Simulation summary

antifluorite Na₂S | r2SCAN | average volume per atom: 23 Å³/atom [experiment: volume 23.39 Å³/atom (diffraction)]